First-principles data

Formula & Space group & Case & Theory & Remark & Electron work function [eV] & measured \\
\hline
tantalum mononitride(10$\bar{1}$0) surface & #194 & 5.0 Å thick layer & r2SCAN+rVV10 & - & 4.54 & TaN (phase not stated): work function = 4.3 eV (film, approximate, gate metal) \\
molybdenum(110) surface & - & 6.7 Å thick layer & DFT-LDA & - & 5.26 & work function = 4.95 eV ((110) face) \\
As$_4$P$_3$I$_3$ & #8 & two-dimensional crystal, 2-layer slab & RPBE+D3 & doubtful & 5.15 & - \\
iron mononitride & - & (110) slab, thickness ≈ 9 Å, Al substituted for the outermost Fe & DFT-LDA & - & 4.68 & - \\
NbZn$_3$ & - & (111) slab, film thickness ~9 Å & AM05 & - & 4.20 & - \\
HfTaS2TeSe & - & sheet & RPBE & - & 4.65 & - \\
body-centered tetragonal indium metal(001) surface & - & 9.1 Å thick layer & PW91 & - & 3.93 & In (tetragonal, In type, I4/mmm): work function = 4.08 eV \\
MgAl(10$\bar{1}$0) surface & #166 & 8.8 Å thick layer & DFT (PBE) & - & 3.76 & - \\
alpha-ZrSi & Pnma & (010) surface, 5.7 Å film & PW91 & - & 3.76 & - \\
NbVC(010) surface & #11 & 4.5 Å thick layer & DFT (PBEsol) & - & 3.62 & - \\
CoAl$_2$ & - & (001) slab, film thickness ~8 Å & DFT (PBE) & doubtful & 3.40 & - \\
V & Im-3m & (110) surface, 12.6 Å film & DFT (PBEsol) & - & 4.86 & V (bcc, Im-3m): work function = 4.11 eV (photoelectric) \\
MnGe & P213 & (001) surface, 9.5 Å film & DFT (PBE) & - & 4.36 & - \\
CoNi$_2$Si$_6$(10$\bar{1}$0) surface & #164 & 6.6 Å thick layer & DFT-LDA & - & 4.94 & - \\
Nb4Se3S5 & - & sheet & DFT (PBEsol) & - & 5.88 & - \\
PtNiGe2 & - & (010) film, about 11 Å thick (on the ordered crystal's own axes), with Si for the outermost Ge & DFT (PBEsol) & - & 4.77 & - \\